DFT results

Q: What does LAK give for an atomically thin sheet of orthorhombic GeSe (2 ML)?
A: The computed VBM–CBM gap is 1.30 eV.
In experiments on GeSe (Pnma), the band gap is 1.26 eV (nanostructure, 4 layers, diffuse reflectance).

Q: What does GGA-PBEsol give for an atomically thin sheet of HfSSe in P2/m (2 ML)?
A: The VBM depth below vacuum is 5.72 eV.

Task: estimate the PBE+D3(BJ) result for an atomically thin sheet of 4Hc-TaSe₂ (2 ML).
Answer: electronic density of states near the Fermi level (within about 0.2 eV) 0.782 states/eV per atom

Q: What does r²SCAN give for NaLaOSe in R3m (remark: doubtful: it includes the strain energy of another functional's geometry)?
A: The heat of formation is -2.39 eV atom⁻¹.